Computed values

| Compound | Symmetry | Case | experiment | Method | Remark | Maximum zone-center phonon frequency (no LO-TO splitting) [cm^-1] |
|---|---|---|---|---|---|---|
| Al3PAs2 | No. 44 | - | - | PET-OMAD-S (machine-learned potential) | without LO-TO splitting | 413 |
| half-Heusler titanium nickel stannide | - | +0.75% biaxial strain in the (001) plane | unstrained TiNiSn (F-43m): highest zone-centre phonon = 255 cm⁻¹ (Raman spectroscopy) | rev-vdW-DF2 | without LO-TO splitting | 241 |
| WRe | Cmmm | +1% biaxial strain in the (100) plane | - | SevenNet-l3i5 (machine-learned potential) | without LO-TO splitting | 214 |
| Zn2SeTe | No. 156 | - | - | DFT (PBE) | without LO-TO splitting | 208 |
| ZrSi3O8 | No. 143 | on the lattice of TiSi3O8 | - | DFT (PBE) | without LO-TO splitting | 1235 |
| VTaNb2N4 | P3m1 | - | - | PET-MAD-S 1.6 (machine-learned potential) | without LO-TO splitting | 716 |
| InGaN2 | No. 156 | -1.5% uniaxial strain along [11-20], other dimensions held | - | DFT (PBEsol) | without LO-TO splitting | 658 |
| BiBa2NbO6 | P4/mmm | - | - | SevenNet-l3i5 (machine-learned potential) | without LO-TO splitting | 635 |
| GeSiO4 | No. 65 | +3% uniaxial strain along [010], other dimensions held | - | PET-MAD-S 1.6 (machine-learned potential) | without LO-TO splitting | 861 |
| SnSi2CGe2 | No. 156 | - | - | DFT (PBEsol) | without LO-TO splitting | 719 |
| Li2TaPO6 | No. 148 | - | - | DFT (PBE) | without LO-TO splitting | 904 |
| SiO2 | P3121 | +3.6% biaxial strain in the (0001) plane, other dimensions held | unstrained SiO2 (P3221): highest zone-centre phonon = 1157 cm⁻¹ (1.5 K, infrared reflectivity fit) | DFT-LDA | without LO-TO splitting | 1157 |
| Sn2SSe | - | sheet, +1.2% uniaxial strain along a shortest lattice vector | - | DFT (PBE) | without LO-TO splitting | 267 |
| Mn2BiBr | P3m1 | - | - | PET-OMat-S (machine-learned potential) | doubtful: it relaxed to a cell whose proportions differ from the given one's by over 8%; without LO-TO splitting | 138 |
| copper chromium disulfide (CuCrS2) | No. 160 | +1% biaxial strain in the (0001) plane | - | r2SCAN meta-GGA | without LO-TO splitting | 404 |
| diamond cubic elemental silicon | - | - | highest zone-centre phonon = 520 cm⁻¹ (diamond cubic, single crystal, micro-Raman) | AM05 | without LO-TO splitting | 505 |